First-principles data

Al₄CoNiRu₂ in I-4m2; SevenNet-0 (machine-learned potential); volume per atom: 12.8 Å3/atom
ordered As₂S₁.₅Te₁.₅ in Cm; DFT-LDA; orientationally averaged effective hole mass (harmonic average): 0.277 m₀
yttrium oxytelluride (Y₂O₂Te) in I4/mmm, under biaxial strain of -1% in the (110) plane; EV93; direction-averaged optical dielectric constant: 6.995; static refractive index n(0) averaged over directions: 2.645
Al₄As₃GaSb₂ in I-4m2; GGA-PBEsol; electron effective mass m*: 0.12 m₀
CN₆O in Pnma; rev-vdW-DF2 (remark: doubtful); orientationally averaged effective hole mass (harmonic average): 3.593 m₀
niobium gallium carbide MAX phase in P6₃/mmc; RPA@r²SCAN; ΔE_f: -0.62 eV atom⁻¹
Na2SiMoN4 in I-4, +1.5% biaxial strain in the (001) plane; vdW-DF-C09; volume per atom: 13.7 Å3/atom
MnSe₈Ti in P422; r²SCAN+rVV10; average DOS within approximately ±0.2 eV of the Fermi level: 0.180 states/eV per atom
AlCuMg₂Se₄ in I-42m; r²SCAN; volume per atom: 23.8 Å3/atom
Cu2AsCl in P3m1, at 1.5 GPa; SevenNet-l3i5 (machine-learned potential) (remark: doubtful: it relaxed to a cell whose proportions differ from the given one's by over 8%); volume per atom: 17.6 Å3/atom
RhSn2 in I4/mcm, -1% biaxial strain in the (110) plane; r²SCAN; volume per atom: 19.5 Å3/atom [experimental value: unstrained RhSn2 (I4/mcm): volume = 19.25 Å³/atom (diffraction)]
PbBiAsSe5 in P-1; AM05; orientationally averaged effective hole mass (harmonic average): 0.724 m₀
AlFe₆Si in P4/mmm; HSE (remark: doubtful: it relaxed to a cell whose proportions differ from the given one's by over 8%); second-order elastic constant C44: 125.9 GPa; highest spin magnetic moment among all atomic sites: 3.100 μB
magnesium metasilicate ilmenite, under uniaxial strain of -1.5% in the [1-100] direction; HSE06+BSE; real part of the complex refractive index at 589 nm with excitonic effects: 1.787 [experimental value: unstrained MgSiO3 (clinoenstatite): refractive index = 1.654 (at 589 nm, single listed index)]
Hg₂Pb₃S₃Se₂ in Imm2; GGA-PBEsol; density: 8.639 g/cc; mean distance to the closest neighbouring atom: 2.828 angstrom; lattice parameter a: 4.090 angstrom; lattice constant b: 5.913 angstrom; length of lattice vector c: 20.30 angstrom; average of the 6 shortest interatomic distances from the Hg site: 2.862 angstrom
CH3N3O2Se in P-1, on the lattice of CH3N3O2S; DFT-LDA (remark: doubtful); orientationally averaged effective hole mass (harmonic average): 3.964 m₀
BBe₂Cl₂KO₃ in R32; HSE06@PBE; computed minimum direct energy gap: 7.171 eV
Al₈Fe₆IrPd in I4/mmm; GGA-PBEsol; volume per atom: 12.1 Å3/atom
Al₅TiW₂ in P4/mmm, under uniaxial strain of -0.5% in the [110] direction; MACE-MPA-0 (machine-learned potential); volume per atom: 14.9 Å3/atom
carbon dioxide (CO₂) in Pnma, pressurized to 2 GPa; TPSSh; computed minimum direct energy gap: 8.221 eV
La4Y4SnGe3C2 in Amm2; r²SCAN; volume per atom: 26.6 Å3/atom
CdO₄Pb₂Zn in Imm2, pressurized to 5 GPa; r²SCAN; longest Pb–X distance (X = first-shell neighbor): 2.319 angstrom; dilatation ΔV/V: -16.18 %
CrO₈Rb₃ in I-42m; SevenNet-0+D3(BJ) (machine-learned potential); second-order elastic constant C44: 7.25 GPa; polycrystalline Poisson's ratio ν (Hill average): 0.345; longitudinal sound velocity v_l (polycrystalline): 3.319 km s⁻¹; aggregate shear-wave velocity V_S: 1.613 km s⁻¹; Debye temperature (elastic): 214.7 K
C₈H₆N₂S₆ in P2₁/c, pressurized to 1.5 GPa; DSH; computed minimum direct energy gap: 1.549 eV
D03 GaMn₃, under biaxial strain of +2% in the (111) plane; MACE-MPA-0 (machine-learned potential); strain energy per atom: 9.907 meV per atom; half-trace of the in-plane stress tensor (compression negative): 6.177 GPa
Cu₂SbY in P6₃/mmc; r²SCAN; volume per atom: 18.7 Å3/atom
Ta6PtAl in Pm-3, on the lattice of V6PtAl; DFT-LDA; average DOS within approximately ±0.2 eV of the Fermi level: 1.103 states/eV per atom
orthorhombic ZnGeN2 in Pna21, +2.25% uniaxial strain along [100]; M06-2X; computed band-gap energy: 6.63 eV [experimental value: unstrained ZnGeN2 (Pna21): band gap = 3.42 eV (powder)]
C₂Sc₃Ti in P6₃/mmc, pressurized to 6 GPa; vdW-DF2; average DOS within approximately ±0.4 eV of the Fermi level: 1.193 states/eV per atom; highest spin magnetic moment among all atomic sites: 0.000 μB
Fe3Co4Mn3 in P3m1, on the lattice of Fe3Co4Pd3; optB86b-vdW; net magnetic moment μ: 2.41 μ_B/atom
arsenic(III) sulfide (As₂S₃) in P-1; HSE06+D3; computed minimum direct energy gap: 3.051 eV [experimental value: As2S3 (phase not stated): smallest direct gap = 2.9 eV (single crystal, 10 K, strong direct-transition edge, optical absorption)]
O₆RuSr₃ in R-3; MS-PBEl (remark: doubtful: it includes the strain energy of another functional's geometry); ΔE_f: -2.05 eV atom⁻¹